## LuAl3O6 (R3)
DFT-HSE06 results
theoretical electronic band gap: 6.97 eV

## CsRb2Bi (Fm-3m)
PBEsol+D3(BJ) results
theoretical electronic band gap: 0.63 eV

## V5Ag (P2/m)
rMS-RPBEl results
theoretical electronic band gap: 0.00 eV

## ordered BeSe0.5Te0.5 (I-42d)
DFT-PBEsol results
theoretical electronic band gap: 2.04 eV

## indium nitride (InN) (F-43m)
DFT-HSE06 results
theoretical electronic band gap: 0.54 eV
measured: band gap = 0.61 eV (zincblende, direct)

## LiY2C3O9F (P-6m2)
DFT-HSE06 results
theoretical electronic band gap: 6.06 eV

## LaSn2 (P-3m1), on the lattice of SrSn2
LDA (VWN) results
theoretical electronic band gap: 0.00 eV

## ordered Sr0.5Ca0.5Se3 (P-4)
r2SCAN+SOC results
theoretical electronic band gap: 1.34 eV

## HfNbV4 (F-43m)
TM results
theoretical electronic band gap: 0.00 eV

## Fe7Co (R-3m)
PBEsol+DMFT results
theoretical electronic band gap: 0.00 eV

## monoclinic HfO2 (P21/c), +3% uniaxial strain along [001]
HSE12 results
theoretical electronic band gap: 6.25 eV
measured: unstrained HfO2 (monoclinic, P21/c): band gap = 6.0 eV (approximate)

## 1T-hafnium diselenide, P = 1 GPa
evGW0@r2SCAN results
theoretical electronic band gap: 1.30 eV
measured: HfSe2 (P-3m1) at ambient pressure: band gap = 1.31 eV (20 K, transmittance and thermoreflectance)